Calculations on Ca1 S24 Sc22 Se24 Tc1 (space group P1, triclinic) with HSE06 yield a calculated E_gap of 1.1 eV. Calculations on cubic Laves phase NdIr₂ with r²SCAN yield an E_f of -0.8 eV atom⁻¹. In experiments on it, the formation enthalpy is -202.8 kJ/mol (powder, direct synthesis calorimetry). With r2SCAN+rVV10, we obtain for Se9 Sn4 (space group C2/m, monoclinic) a net magnetic moment μ of 0.0 Bohr magnetons per atom. With HSE06, we obtain for Pr4PdO7 (space group C2/m) (remark: 4f levels left out) a calculated E_gap of 2.3 eV.